Computed values

Crystal	Symmetry	Case	Functional	Remark	Result	experiment
K2Li3GaO4	P2_1/c	(001) plane strained biaxially by -1.6%	HSE06@PBE	-	calculated direct band gap 5.222 eV	-
Be2Cd3S4Te	I-4m2	-	PET-OMat-S (machine-learned potential)	without LO-TO splitting	highest-frequency Γ mode without LO–TO splitting 517 cm⁻¹	-
Fe3Co4Pt	Cmmm	[001] axis strained uniaxially by +2.4%	GGA-PBEsol	-	average volume per atom 12 Å^3/atom	-
ZrSiC2	P6_3mc	fixed TiSiC2 cell	DFT-LDA	-	calculated energy band gap 0.4 eV	-
Ag3Au2InSn2	Pm	-	r²SCAN	-	shortest Ag–neighbor distance in the first coordination shell 2.808 Å; longest Ag bond length in the first coordination shell 3.257 Å	-
ordered FeGe0.25Si0.75	R3	(0001) plane strained biaxially by +3%	GGA-PBE	-	average volume per atom 12 Å^3/atom	-
ReSSe	P6_3mc	4 GPa	PBE+D3(BJ)	doubtful: the k-mesh, or the interpolation on it, may be too coarse	DOS within ~0.2 eV of EF 0.668 states/eV per atom	-
Ta3Ge5	Pmmm	-	PET-OMat-S (machine-learned potential)	-	formation energy from the elements 0.0 eV/atom	-
Na2GeS3	Cmc2_1	-	MACE-MPA-0+D3(BJ) (machine-learned potential)	-	GH 11.47 GPa; polycrystalline Young's modulus (Hill) 30.88 GPa; Voigt-Reuss-Hill Poisson ratio ν_VRH 0.346; longitudinal sound speed in the polycrystalline material 4.474 km s⁻¹; S-wave velocity of the polycrystalline material 2.170 km s⁻¹; ΘD (elastic) 250.3 K	-
In2Ga6Te3Se5	P3m1	-	r2SCAN+D3(BJ)	-	calculated direct band gap 0.852 eV	-
SrZrPd4Ga4	P4mm	-	r²SCAN	-	DOS within ~0.2 eV of EF 0.510 states/eV per atom	-
monostrontium ruthenate	Imma	-	HSE03	-	calculated energy band gap 0.0 eV	SrRuO3 (phase not stated): band gap 0 eV (metallic, no gap)
Cs6O2BrI	P4/mmm	-	GGA-PBE	-	formation energy from the elements -1.3 eV/atom	-
Li2ZnCdP2	P-4m2	[100] axis strained uniaxially by -1%	CHGNet 0.3.0 (machine-learned potential)	-	average volume per atom 17 Å^3/atom	-
TiW3	Cmmm	-	SevenNet-0 (machine-learned potential)	-	average volume per atom 16 Å^3/atom	-
WMoN2	P63/mmc	-	MACE-MPA-0 (machine-learned potential)	without LO-TO splitting	highest-frequency Γ mode without LO–TO splitting 604 cm⁻¹	-
CsCl-type HfOs	-	(111) plane strained biaxially by +2%	GGA-PBE	-	DOS within ~0.2 eV of EF 0.140 states/eV per atom; strain energy per atom 16.25 meV atom⁻¹; mean in-plane normal stress in the tension-positive convention 7.515 GPa	-
CdHgZnTe3	Cc	-	Stillinger-Weber (force field)	-	S-wave velocity of the polycrystalline material 1.643 km s⁻¹; ΘD (elastic) 172.9 K	-
Hf2Zr2N3	R3m	-0.75% biaxial strain in the (10-10) plane	GGA-PBE	-	DOS within ~0.2 eV of EF 0.583 states/eV per atom; strain energy per atom 0.482 meV atom⁻¹; mean in-plane normal stress in the tension-positive convention -2.489 GPa	-
δ′-niobium(III) nitride	-	[0001] axis strained uniaxially by +2%	GGA-PBE	-	average volume per atom 11 Å^3/atom	unstrained NbN (P63/mmc): volume 10.55 Å³/atom (diffraction)
PdNiZn2	Pmmm	-	optB88-vdW	without LO-TO splitting	highest-frequency Γ mode without LO–TO splitting 231 cm⁻¹	-
TaNb3AsP3	Pmm2	[100] axis strained uniaxially by +1.5%	MACE-MPA-0 (machine-learned potential)	-	average volume per atom 16 Å^3/atom	-
CdHgTe2	P-4m2	-	GGA-PBEsol	-	c44 19.64 GPa; Voigt-Reuss-Hill Poisson ratio ν_VRH 0.352; longitudinal sound speed in the polycrystalline material 2.974 km s⁻¹; S-wave velocity of the polycrystalline material 1.420 km s⁻¹; ΘD (elastic) 145.9 K	-
Bi2Sb4Se2Te7	Cm	(100) plane strained biaxially by -1.5%	PBE+D3(BJ)	-	average volume per atom 30 Å^3/atom	-
NbNi3	Pmmn	(001) plane strained biaxially by -0.75%	GGA-PBEsol	-	average volume per atom 12 Å^3/atom	unstrained NbNi3 (Pmmn): volume 12.32 Å³/atom (diffraction)
WSeS	Cm	+2% biaxial strain in the (001) plane, other dimensions held	PBE+D3(BJ)	-	calculated energy band gap 0.9 eV	WSeS (P3m1): optical gap 1.89 eV (film, 1 layer, 4 K, reflectance contrast and photoluminescence)
tetragonal barium metatitanate	-	-	r²SCAN	-	energy relative to the Pm-3m phase -6.72 meV atom⁻¹	-
Y3Si2I	P-3m1	-	r²SCAN	-	DOS within ~0.2 eV of EF 0.240 states/eV per atom	-
Ti4C3N	Pm-3m	under biaxial strain of +1.6% in the (001) plane, other dimensions fixed	GGA-PBE	-	DOS within ~0.2 eV of EF 0.228 states/eV per atom	-
HfTiSn2O8	I-42m	-	HSEsol	-	calculated direct band gap 4.011 eV	-
Pb6S3Se2Te	P4/mmm	at 0.5 GPa	GGA-PBEsol	-	cell parameter a 4.283 Å; c-axis lattice parameter 18.13 Å; theoretical density 8.111 g/cm³; average distance from each atom to its closest neighbor 2.991 Å; shortest Se–neighbor distance in the first coordination shell 2.964 Å; longest Se bond length in the first coordination shell 3.029 Å	-
NaNiMnO4	Imma	-	PBE+U	-	formation energy from the elements -1.6 eV/atom	-